Computed values

We ran GLLB-SC on ordered Hf0.5Zr0.5Cl4 (P2) (biaxially strained by -0.75% in the (001) plane) (remark: doubtful) and found that its mh* (harmonic average over directions) is 1.925 m₀.

We ran PBEsol on AuReO4 (I41/a) and found that its theoretical bandgap energy is 0.82 eV.

We ran PBEsol on CuIn2 (C2/m) and found that its mean density of states in a window of roughly ±0.2 eV centred on EF is 0.342 states/eV per atom and its Fermi-surface average of vF is 10.76 10⁵ m/s.

When AuZn (P63/mmc) is calculated with PBE, the mean atomic volume is 19.2 Å³ per atom. In the lab, AuZn (Pm-3m) shows a volume of 15.58 Å³/atom (diffraction).